Formula & Symmetry & Case & Method & Result & lab value \\
\hline
AuNi$_3$N & Pm-3m & - & r2SCAN & volume 11.0 Å3/atom & - \\
Be49C17N10 & Cm & - & r2SCAN & incompressibility 208 GPa & - \\
K$_2$NiTeO$_6$ & P$\bar{3}$m1, No. 164 & - & r2SCAN+U & magnetic moment 0.00 μB/atom & - \\
Cu2ZnGeO4 & Pc & - & HSE06 & theoretical band gap E$_g$ 1.09 eV & - \\
Mg-Pd-Ga compound MgPd$_2$Ga & Fm$\bar{3}$m, No. 225 & - & r2SCAN & density 8.56 g/cm^3; energy of cohesion 3.90 eV per atom; total density of states (TDOS) at E$_F$ 0.372 per eV per atom & - \\
TlSbO$_3$ & R3, No. 146 & - & a learned potential, on a structure that the potential relaxed and DFT didn't & equilibrium volume V$_0$ from ML force field relaxation only (no DFT relaxation) 14.75 Å3/atom; E$_f$ (MLIP energy and geometry, not DFT-relaxed) -1.403 eV per atom; ML-potential decomposition energy (negative if stable, structure relaxed by the potential and not by DFT) 22 meV atom⁻¹ & TlSbO3 (P6322): volume 17.40 Å³/atom (diffraction) \\
copper nitride Cu$_3$N & Pm$\bar{3}$m, No. 221 & element: H & HSE06 & mean hydrogen binding energy at interstitial sites -0.41 eV; volumetric strain ΔV/V$_0$ due to filling with H 5.9 %; theoretical bandgap of the H-filled structure 0.41 eV & - \\
ZrTa8Ni18 & I4/mmm & - & r2SCAN & magnetic moment 0.00 μB/atom & - \\
LiTi$_2$O$_2$N & P6$_3$/mmc, No. 194 & - & r2SCAN & magnetic moment 0.00 μB/atom & - \\
Hf16Ni31HgAl16 & I-4m2 & - & r2SCAN & volume 14.0 Å3/atom & - \\
V-Co-Ga compound VCoGa$_2$ & Fm$\bar{3}$m, No. 225 & - & r2SCAN+rVV10 & incompressibility 161 GPa & - \\
thallium vanadium oxide TlVO$_3$ & P2$_1$/c, No. 14 & - & r2SCAN & formation enthalpy -2.10 eV per atom & - \\
Ba2In2O5 & I4122 & - & r2SCAN & volume 16.7 Å3/atom & Ba2In2O5 (Ima2): volume 16.97 Å³/atom (diffraction) \\
CoTaO4 & I41md & - & r2SCAN & magnetic moment 0.00 μB/atom & - \\
orthorhombic Y$_2$Mo$_3$O$_{12}$ & Pbcn, No. 60 & - & derived from the study of a defect (r2SCAN, against HSE06's band edges), and from the study of self-trapping (r2SCAN, with the carrier's self-interaction removed) & energy cost of replacing a hole with a proton -1.68 eV & - \\
BiAs$_3$O$_6$ & Pnma, No. 62 & - & r2SCAN+rVV10 & incompressibility 19 GPa & - \\